{"compound": "AgAu5Zn2", "space_group": "I4/mmm", "method": "SOGGA", "formation energy [eV atom⁻¹]": -0.1}
{"compound": "ordered Mg0.125Zn0.875S0.75Se0.25", "space_group": "P3m1", "method": "DFT (r2SCAN)", "formation energy [eV atom⁻¹]": -1.0}
{"compound": "LaHCl2", "space_group": "P6_3/mmc", "method": "TM", "remark": "doubtful: it includes the strain energy of another functional's geometry", "formation energy [eV atom⁻¹]": -2.0}
{"compound": "HfNi", "space_group": "P4/nmm", "method": "DFT (LDA)", "remark": "doubtful: it includes the strain energy of another functional's geometry", "formation energy [eV atom⁻¹]": -0.3, "measured": "HfNi (Cmcm): formation enthalpy = -96.6 kJ/mol (298 K, direct synthesis calorimetry)"}
{"compound": "Th2NSbO", "space_group": "P3m1", "method": "hybrid DFT (HSE06)", "remark": "doubtful: it includes the strain energy of another functional's geometry", "formation energy [eV atom⁻¹]": -2.2}
{"compound": "AgInGa2", "space_group": "Pmm2", "method": "DFT (r2SCAN)", "formation energy [eV atom⁻¹]": 0.1}
{"compound": "SnSi5", "space_group": "P3m1", "method": "DFT (PBEsol)", "formation energy [eV atom⁻¹]": 0.1}
{"compound": "Mg2NiSi", "space_group": "P6_3/mmc", "method": "hybrid DFT (HSE06)", "remark": "doubtful: it includes the strain energy of another functional's geometry", "formation energy [eV atom⁻¹]": -0.3}